Calculated properties

HSE12s run on wurtz-stannite AgCd2GaS4, point defect Pt_Ag, 1 in 4 finished: calculated widest gap near the Fermi level = 1.491 eV, calculated gap between filled and empty levels = 1.491 eV, net spin moment of the cell = 1 μB, largest spin moment on one atom = 0.591 μB [experiment: undoped AgCd2GaS4 (orthorhombic, Pmn21): optical gap = 2.15 eV (300 K)]
hybrid DFT (HSE06) run on Ca5VO6 (C2/m), neutral O vacancy (site 2 of 2), 36-atom cell (remark: not the ground state) finished: calculated widest gap near the Fermi level = 1.673 eV, calculated gap between filled and empty levels = 1.673 eV, net spin moment of the cell = 9 μB, largest spin moment on one atom = 2.514 μB
r²SCANh run on GaS (R-3m), Zr substituting for Ga, 1 in 14 finished: calculated widest gap near the Fermi level = 1.123 eV, calculated gap between filled and empty levels = 0.000 eV, net spin moment of the cell = 1 μB, largest spin moment on one atom = 0.468 μB [experiment: GaS (3-layer polytype, R-3m): band gap = 2.55 eV (film, room-temperature photoluminescence)]
MN12-SX run on Sr3AlO4F (I4/mcm) finished: calculated widest gap near the Fermi level = 5.968 eV, calculated gap between filled and empty levels = 5.968 eV
hybrid DFT (HSE06) run on Ba2ZrS2Te2 (I4/mmm) finished: calculated widest gap near the Fermi level = 0.619 eV, calculated gap between filled and empty levels = 0.619 eV
HISS run on MgAg2SnSe4 (I-42m), As substituting for Se, 5% As (remark: doubtful: the step to a band edge, which was taken from another method's bands, may not hold here) finished: calculated widest gap near the Fermi level = 1.322 eV, calculated gap between filled and empty levels = 1.322 eV
optB86b-vdW run on SnSb2Te4 (R-3m) finished: calculated widest gap near the Fermi level = 0.272 eV, calculated gap between filled and empty levels = 0.272 eV
hybrid DFT (HSE06) run on YZn3N3 (P63/mmc) finished: calculated widest gap near the Fermi level = 1.826 eV, calculated gap between filled and empty levels = 1.826 eV
hybrid DFT (HSE06) run on lithium trivanadate (P21/m), point defect Ge_V (5-fold site), 1 in 12 finished: calculated widest gap near the Fermi level = 2.382 eV, calculated gap between filled and empty levels = 2.382 eV, net spin moment of the cell = 1 μB, largest spin moment on one atom = 0.814 μB
DFT (LDA) run on cadmium mercury sulfide (CdHg5S6) (P1) finished: calculated widest gap near the Fermi level = 1.110 eV, calculated gap between filled and empty levels = 1.110 eV
hybrid DFT (HSE06) run on thallium zirconium sulfide (Tl2ZrS3) (P21/m) finished: calculated widest gap near the Fermi level = 1.438 eV, calculated gap between filled and empty levels = 1.438 eV
hybrid DFT (HSE06) run on RbScTl2I6 (R3) finished: calculated widest gap near the Fermi level = 3.314 eV, calculated gap between filled and empty levels = 3.314 eV